DFT results

CaAl2S4 in I422, +1.6% uniaxial strain along [100], other dimensions held by GW (G₀W₀@r2SCAN) -> calculated direct band gap 5.638 eV; vs measured: unstrained CaAl2S4 (Fddd): band gap = 4.83 eV (single crystal, 13 K, optical absorption)
Ca3HfTiO7 in I4mm, No. 107 by WC -> calculated direct band gap 2.086 eV
SrLaCuS3 in Cmcm, No. 63, -0.8% uniaxial strain along [010] by PBEsol -> calculated direct band gap 1.540 eV; vs measured: unstrained SrLaCuS3 (alloy, Pnma): band gap = 1.86 eV (diffuse reflectance)
Pb5STe4 in R-3m, +2.25% biaxial strain in the (11-20) plane, other dimensions held by HSE06 -> calculated direct band gap 1.168 eV